KInCl3 (R3), biaxially strained by +0.5% in the (0001) plane by evGW0@r²SCAN → theoretical smallest direct gap 4.959 eV
SnGeSi2O8 (Cmm2) by TASK → theoretical smallest direct gap 4.205 eV
Rb2AgRhF6 (Fm-3m) by HSE06 → theoretical smallest direct gap 3.859 eV
Li5NBr2 (Immm), under an applied pressure of 8 GPa by r2SCAN → theoretical smallest direct gap 2.915 eV
Ca5Se4Te (I4/m) by HSE06 → theoretical smallest direct gap 3.326 eV, hole mass (harmonic mean over directions) 0.397 m_e, shear modulus (Hill average) 32.31 GPa, Young's modulus (Hill average) 79.10 GPa, elastic constant C11 99.74 GPa, elastic constant C12 25.29 GPa
Ga3AlN4 (P-43m) by vdW-DF → theoretical smallest direct gap 2.610 eV [lab value: Ga3AlN4 (alloy, P63mc): band gap 3.95 eV (film, 106 nm, 300 K, spectroscopic ellipsometry)]
GaAl3N4 (R3m), biaxially strained by -2% in the (0001) plane by PBEsol → theoretical smallest direct gap 3.172 eV [lab value: Al0.75Ga0.25N (alloy, wurtzite, P63mc): band gap 5.25 eV (film, 300 K, deep-UV photoluminescence)]
GaAl3AsSb3 (P3m1), +1.2% uniaxial strain along [0001] by HSE06 → theoretical smallest direct gap 0.270 eV, energy relative to the unstrained cell 1.434 meV/atom, uniaxial stress, positive in tension 1.388 GPa
Cs2BaCd2Se4 (C2/m), ε_[100] = +2.4%, uniaxial by rev-vdW-DF2 → theoretical smallest direct gap 1.292 eV
KNa2BiBr6 (R3), biaxially strained by +1.6% in the (0001) plane by WC → theoretical smallest direct gap 3.611 eV
titanium disulfide (TiS2) (P6_3mc), (0001) biaxial strain, ε∥ = +2.4%, ε⊥ = 0 by HSE12 → theoretical smallest direct gap 1.551 eV
SrCu2Te2 (I4/mmm) by PBEsol0 → theoretical smallest direct gap 1.837 eV